Calculated properties

Task: estimate the r²SCAN result for Hf$_2$ZrGeO$_8$ (space group P2/m) (-1% biaxial strain in the (001) plane).
Answer: mean electron mass 0.57 electron masses

Task: estimate the rigid-ion Morse (force field) result for ordered Zr$_{0.25}$Ti$_{0.75}$O$_2$ (space group C222) (+2.4% biaxial strain in the (100) plane).
Answer: energy relative to the unstrained cell 11.66 meV/atom and mean in-plane stress, positive in tension 6.266 GPa

Q: What does GGA-PBE give for the Pt-Ni-Cu-Al compound Pt$_2$NiCuAl$_4$ (space group Amm2) (+1.5% shear strain between [001] and [010])?
A: The density of states within about 0.2 eV of the Fermi level is 0.290 states/eV per atom, the energy relative to the unstrained cell is 0.876 meV/atom and the shear stress is 1.336 GPa.

Task: estimate the PBE+D3 result for strontium silver arsenide (SrAgAs) (space group P6$_3$/mmc).
Answer: calculated band gap 0.00 eV

Q: What does GFN1-xTB (tight binding) give for WTi3CN3 (space group P3m1) (+1.5% uniaxial strain along [11-20])?
A: The energy relative to the unstrained cell is 2.954 meV/atom and the uniaxial stress, positive in tension is 5.967 GPa.

Measurements on unstrained BAsO4 (I-4) find a volume of 11.26 Å³/atom (diffraction).
Task: estimate the GGA-PBEsol result for cristobalite-type BAsO$_4$ (-1.5% biaxial strain in the (001) plane).
Answer: volume 11.4 Å³ per atom

Task: estimate the DFT-LDA result for MnRu2Al (space group I4/mmm) (-1% biaxial strain in the (001) plane).
Answer: density of states within about 0.4 eV of the Fermi level 0.494 states/eV per atom and largest spin moment on one atom 2.337 μB

Task: estimate the GGA-PBEsol result for tsumgallite (HGaO$_2$) (remark: doubtful).
Answer: hole mass (harmonic mean over directions) 2.677 m_e